PET-OMat-S (machine-learned potential) gives InGa2As2Bi (P3m1, trigonal) a bulk modulus of 42 GPa.
DFT (LDA) gives PdSe (P4_2/m, tetragonal) (+2% uniaxial strain along [100]) a density of states N(E) averaged over approximately EF ± 0.4 eV of 0.229 states/eV per atom.
When unstrained Fe (bcc, Im-3m) is measured, the ordered moment is 2.2 μB (for Fe, 0 K, neutron diffraction). DFT-PBEsol predicts that alpha-Fe (+2.25% uniaxial strain along [110]) has a DOS(EF) of 0.962 states/eV per atom, an average vF of 4.087 10⁵ m/s, a DOS spin polarization near EF of 50.58 %, a largest local spin magnetic moment μ_spin of 2.181 μ_B and a uniaxial tensile stress (negative in compression) of 5.827 GPa.
Measurements on SnSe2 (P-3m1) find a volume of 25.74 Å³/atom (diffraction). rev-vdW-DF2 gives 1T-SnSe2 (P-3m1) a mean atomic volume of 26 Å³/atom.
LAK gives GeSnO4 (Cmmm) (+3% uniaxial strain along [010], other dimensions held) a calculated Eg of 1.7 eV.
DFT-PBEsol gives SrCoCO2 (P4/mmm, tetragonal) a net magnetic moment μ of 0.2 μ_B/atom.
r²SCAN+rVV10 predicts that IrCu2Al (R3m, rhombohedral) has a density of states N(E) averaged over approximately EF ± 0.2 eV of 0.429 states/eV per atom.
MS2 gives a sheet of HfTiS2Se2 (+2% biaxial strain in its plane) a calculated direct band gap of 0.333 eV.
DFT-PBE predicts that a freestanding sheet of MoReS4 (-1.6% biaxial strain in its plane) (remark: without LO-TO splitting) has an ω_max(Γ) of 403 cm-1.
rVV10 predicts that AlBAs2 (P3m1, trigonal) has a mean atomic volume of 18 Å³/atom.
DFT-PBEsol predicts that Al6N5P (Cm) (on the lattice of Ga6N5P) has an average distance from each atom to its closest neighbor of 1.970 Å and an average Al-site bond length (first coordination sphere) of 2.003 Å.
DFT-PBE gives Sr2ZrRuO6 (P4/mmm, tetragonal) (at 4 GPa) a cell parameter a of 4.046 Å, a lattice constant c of 8.074 Å, a ρ of 5.822 g/cm^3, an average distance from each atom to its closest neighbor of 2.160 Å, a d_min(Zr–first shell) of 2.023 Å and a d_max from Zr to its first coordination shell of 2.074 Å.
DFT-PBEsol predicts that NbN (I4_1md, tetragonal) has a calculated direct band gap of 0.640 eV.
DFT-PBEsol gives Al2SnO5 (Cmcm, orthorhombic) (+1.6% biaxial strain in the (001) plane, other dimensions held) an electron effective mass m* of 0.36 m₀.
DFT-PBEsol gives LaLuF6 (P2/m, monoclinic) a mean atomic volume of 16 Å³/atom.
DFT-PBE gives a sheet of GeSe an average in-plane Young's modulus of the sheet of 31.40 N/m.
PBE+D3 predicts that SrCaSn2O6 (Fm-3m, cubic) (at 7.5 GPa) has a calculated Eg of 1.4 eV.
DFT-PBE gives NbNiAl2 (I4/mmm, tetragonal) a mean atomic volume of 15 Å³/atom.
DFT (r2SCAN) gives HfZr3O8 (Amm2, orthorhombic) (+1% biaxial strain in the (010) plane, other dimensions held) (remark: doubtful) a hole eff. mass (directional harmonic avg.) of 1.539 m₀.
DFT-PBEsol predicts that Sr2HfZrO6 (Pmm2, orthorhombic) (on the lattice of Sr2HfTiO6) has an average distance from each atom to its closest neighbor of 2.115 Å and an average Zr-site bond length (6 nearest neighbors) of 2.017 Å.
SCAN gives Al3SbPAs (P3m1, trigonal) a calculated direct band gap of 0.970 eV.
As measured, PtCu3 (ordered L1_2, Pm-3m) at ambient pressure has a band gap of 0 eV (metallic, no gap). DFT-PBEsol predicts that PtCu3 (Pm-3m, cubic) (at 7.5 GPa) has a calculated Eg of 0.0 eV.
Experiment gives NaF (Fm-3m) a = 4.62 Å (298 K) and a density of 2.79 g/cm³ (293 K). DFT (r2SCAN) predicts that rocksalt NaF has a cell parameter a of 4.582 Å, a ρ of 2.899 g/cm^3 and an average distance from each atom to its closest neighbor of 2.291 Å.
In the lab, TiHfO4 (orthorhombic, Pbcn) shows an optical gap of 3.42 eV (film, as deposited, indirect allowed transition, XPS Hf:Ti 0.48:0.52, optical absorption). WC predicts that TiHfO4 (Cmmm) (on the lattice of GeHfO4) has a calculated Eg of 2.1 eV.